Computed values

compound	space group	case	lab value	theory	remark	result
Na2SbNbO6	P4/mmm, No. 123	-	-	HSEsol	-	computed band gap 2.40 eV
SnCSi14	P-42m, No. 111	-	-	DFT-PBEsol	-	shear modulus (Hill average) 57.18 GPa; Young's modulus (Hill average) 143.3 GPa; elastic constant C11 157.4 GPa; elastic constant C12 67.91 GPa; elastic constant C13 66.87 GPa; elastic constant C33 151.8 GPa
ordered In0.25Ga0.25Al0.5N	P-6m2, No. 187	-	-	DFT-PBEsol	-	hole mass (harmonic mean over directions) 0.592 m_e
Pb2SnTi3O9	P4/mmm, No. 123	-	-	SevenNet-l3i5 (machine-learned potential)	without LO-TO splitting	highest zone-center phonon frequency 685 cm⁻¹
HfPdTi	Pnma, No. 62	P = 10 GPa	-	DFT (LDA)	-	density of states within about 0.4 eV of the Fermi level 1.076 states/eV per atom
ordered Mg0.25Zn0.75O	P3m1, No. 156	+3% biaxial strain in (0001), no Poisson relaxation	Mg0.25Zn0.75O (alloy, wurtzite, P63mc): band gap = 3.8 eV (film, 300 K, optical absorption)	HSE06@PBE	-	computed smallest direct gap 2.672 eV
Ta2N	P-31m, No. 162	ε_[0001] = +2.4%, uniaxial	-	DFT-PBE	-	mean transverse strain -0.744 %
SrNbO3	Pm-3m, No. 221	P = 20 GPa	-	rSCAN	-	density of states within about 0.2 eV of the Fermi level 0.212 states/eV per atom
ScP	P63/mmc	on the lattice of TiP	-	MACE-MPA-0 (machine-learned potential)	without LO-TO splitting	highest zone-center phonon frequency 478 cm⁻¹
MnCoAs4	P2/m, No. 10	-1% (001) biaxial strain	-	DFT-PBEsol	-	lattice constant a 5.217 Å; lattice constant b 2.838 Å; lattice constant c 5.978 Å; density 7.758 g/cm³; mean distance to the nearest neighbour 2.347 Å; shortest distance from As to its first shell of neighbours 2.346 Å
GaAl2N3	Pm, No. 6	ε_[010] = -0.5%, uniaxial	-	DFT-PBE	-	lattice constant a 5.455 Å; lattice constant b 3.133 Å; lattice constant c 7.712 Å; density 4.175 g/cm³; mean distance to the nearest neighbour 1.911 Å; shortest distance from N to its first shell of neighbours 1.898 Å
DyRh3C	Pm-3m, No. 221	-	-	revPBE+U	-	volume 14.8 Å³ per atom
SnCdSTe	R3m, No. 160	-	-	DFT (LDA)	-	volume 24.8 Å³ per atom
tetragonal PbTiO3	P4mm	-	-	DFT (LDA)	-	hole mass (harmonic mean over directions) 0.445 m_e
In2CS	R-3m, No. 166	-	-	DFT-PBE	-	density of states at the Fermi level 0.245 states/eV per atom; mean Fermi velocity 5.886 10⁵ m/s
ordered GaTe0.5Se0.25S0.25	Pm, No. 6	-	-	SCAN	doubtful: it includes the strain energy of another functional's geometry	formation energy -0.48 eV per atom
Mn4Ir3RhSi4	Pm, No. 6	uniaxial [010] strain of -2.4%, laterally clamped	-	PET-OMat-S (machine-learned potential)	-	energy relative to the unstrained cell 6.976 meV/atom; uniaxial stress, positive in tension -6.626 GPa
wurtzite GaAs	P63mc, No. 186	P = 2 GPa	GaAs (F-43m) at ambient pressure: volume = 22.59 Å³/atom (diffraction)	DFT-PBE	-	volume 23.3 Å³ per atom
ordered ZnSe0.5Te0.5	P3m1, No. 156	shear strain of +3% between the [11-20] and [1-100] directions	-	DFT-PBE	without LO-TO splitting	highest zone-center phonon frequency 197 cm⁻¹
GeS	R3m, No. 160	-1.5% (0001) biaxial strain	unstrained GeS (Pnma): volume = 20.48 Å³/atom (diffraction)	PET-OMat-S (machine-learned potential)	doubtful: it relaxed to a cell whose proportions differ from the given one's by over 8%	volume 21.1 Å³ per atom
LaLuO3	P3m1	-	LaLuO3 (Pnma): optical gap = 5.6 eV (at an unstated temperature, on a single crystal)	LDA (VWN)	-	computed band gap 3.96 eV
Li6S2HCl	C2	-	-	DFT-PBE	-	mean electron effective mass 0.56 electron masses
ZrGeSi4N8	Pm, No. 6	-	-	DFT-PBE	doubtful: it includes the strain energy of another functional's geometry	formation energy -0.84 eV per atom
ordered Sc0.25In0.5Ga0.25N	Cmmm, No. 65	ε_[001] = +0.75%, uniaxial	-	DFT-PBE	-	longest distance from N to its first shell of neighbours 2.394 Å; mean transverse strain -0.232 %
Rb4SeS4	P-43m	-	-	MACE-MPA-0 (machine-learned potential)	-	lowest optical phonon at the zone centre (negative if imaginary) 30.68 cm⁻¹
Ti4FeIr2Co	R-3m, No. 166	-	-	MACE-MPA-0 (machine-learned potential)	-	lowest optical phonon at the zone centre (negative if imaginary) 88.84 cm⁻¹
WTe2	-	2D sheet, under an in-plane biaxial strain of -0.5%	-	Stillinger-Weber (force field)	-	energy relative to the unstrained cell 0.602 meV/atom; mean in-plane stress, positive in tension -0.528 N/m
Li2Sr	Fd-3m, No. 227	-	-	vdW-DF-cx	-	bulk modulus 13 GPa
C3Si	P3m1, No. 156	-	-	HSE06@PBE	-	computed smallest direct gap 3.955 eV
TaNiAl2	I4/mmm	-	-	DFT-PBEsol	-	lattice constant a 3.850 Å; lattice constant c 7.792 Å; density 8.443 g/cm³; mean distance to the nearest neighbour 2.722 Å
HfSi5N8	R-3m	-	-	GFN1-xTB (tight binding)	-	computed band gap 1.51 eV
Sn2BiNbO6	Amm2, No. 38	-	-	DFT-PBEsol	doubtful	mean electron effective mass 0.82 electron masses